Calculated properties

formula  space group  system  theory  remark  IP [eV]  experimental value
ZrBr<sub>2</sub> (zirconium(II) bromide)  R-3  (10-11) surface plane, t<sub>film</sub> = 14.5 Å  DFT-HSE06  -  4.98  -
KCuTe  P-6m2  (11-20) surface, 15.4 Å film  DFT-HSE06  -  4.22  -
In3Al2P4As  C2  (100) surface, 9.1 Å film  DFT-r2SCAN  -  4.71  -
BaAu<sub>2</sub>VSe<sub>4</sub> (010) surface  I222  t<sub>film</sub> = 7.8 Å  DFT-HSE06  doubtful: this k-mesh is coarse for a metal  6.23  -
anatase TiO2  I41/amd  (101) surface, 7.0 Å film  DFT-r2SCAN  -  7.97  ionisation energy = 8.07 eV ((101) face, photoelectron spectroscopy)
Li<sub>2</sub>TlCl<sub>3</sub>  -  (010) slab, around 8 Å in thickness, indices relative to the ordered structure's axes, outermost Tl exchanged for In  optB88-vdW  -  6.42  -
KScSe<sub>2</sub> (11-20) surface  R-3m  t<sub>film</sub> = 9.9 Å  HISS  -  5.16  -
InSnBr<sub>3</sub> (10-10) surface  R-3  t<sub>film</sub> = 4.5 Å  DFT-r2SCAN  -  5.97  -
CsAuSe<sub>3</sub> (001) surface  C2/c  t<sub>film</sub> = 7.1 Å  DFT-r2SCAN  -  5.01  -
YInV<sub>2</sub>O<sub>8</sub> (100) surface  I-4m2  t<sub>film</sub> = 7.0 Å  DFT-PBEsol  -  7.38  -
Ba<sub>2</sub>SrSn<sub>2</sub>Sb<sub>4</sub> (010) surface  C2/m  t<sub>film</sub> = 5.3 Å  DFT (LDA)  -  3.21  -
ordered In<sub>0.5</sub>Ga<sub>0.5</sub>As (100) surface  P-4m2  t<sub>film</sub> = 10.4 Å  DFT-PBEsol  -  4.81  -
ZrO2  C2/m  (001) surface, 13.0 Å film  DFT-HSE06  -  9.09  -
Pb2SeTe  I41/amd  (100) surface, 9.4 Å film  DFT-HSE06  -  4.65  -
La<sub>2</sub>PdNiSb<sub>2</sub> (11-20) surface  P-6m2  t<sub>film</sub> = 6.7 Å  DFT-r2SCAN  -  3.83  -
RaPbTeO<sub>6</sub> (11-20) surface  P312  t<sub>film</sub> = 11.0 Å  r2SCAN+rVV10  -  7.13  -